Computed values

When chalcopyrite LiInTe2 (I-42d) is calculated with r2SCAN, the a is 6.532 Å and the c lattice constant is 12.671 Å. As measured, LiInTe2 (I-42d) has a = 6.419, c = 12.486 Å (tetragonal).
When full-Heusler SnHfNi2 (Fm-3m) is calculated with MS2, the a is 6.176 Å. In the lab, it shows a = 6.24 Å (diffraction).
We ran BLYP on B2 AuY and found that its a is 3.661 Å. In experiments on it, a = 3.559 Å (diffraction).
When Re2P (Pnma) is calculated with B3LYP, the a is 5.553 Å, the lattice parameter b is 2.981 Å and the c lattice constant is 10.185 Å. In experiments on it, a = 5.54, b = 2.939, c = 10.04 Å (diffraction, on the paper's own axes).
We ran r2SCAN on CsGdHgSe3 (Cmcm) and found that its a is 4.308 Å, its lattice parameter b is 16.127 Å and its c lattice constant is 11.182 Å. Measurements on it find a = 4.276, b = 15.877, c = 11.114 Å (153 K, diffraction, on the paper's own axes).
When full-Heusler InHfPd2 is calculated with revPBE, the a is 6.639 Å. In experiments on it, a = 6.53 Å (L2_1 Heusler, polycrystal, powder XRD).
We ran HSEsol on α-Na2B4O7 and found that its a is 6.499 Å, its lattice parameter b is 8.611 Å, its c lattice constant is 10.437 Å, its α is 93.17 °, its lattice angle β is 94.54 ° and its γ is 90.64 °.
We ran HSEsol on NaBO2 (R-3c) and found that its a is 11.821 Å and its c lattice constant is 6.332 Å. Experiment gives it a = 11.925, c = 6.439 Å (X-ray diffraction).
We ran r²SCAN+D3 on FeSi-type AlPt and found that its a is 4.855 Å. As measured, it has a = 4.863 Å (FeSi type, powder XRD with LaB6 standard).
We ran revPBE+D3 on TiAg2Cs2S4 (P42/mcm) and found that its a is 5.970 Å and its c lattice constant is 13.654 Å. Experimentally, it has a = 6.024, c = 13.566 Å (153 K, X-ray diffraction).
When GaHfPd2 (Fm-3m) is calculated with B3LYP, the a is 6.472 Å.
When FeB-type MnB (Pnma) is calculated with rev-vdW-DF2, the a is 5.419 Å, the lattice parameter b is 2.972 Å and the c lattice constant is 4.097 Å. In experiments on it, a = 5.563, b = 2.977, c = 4.147 Å (300 K, diffraction, on the paper's own axes).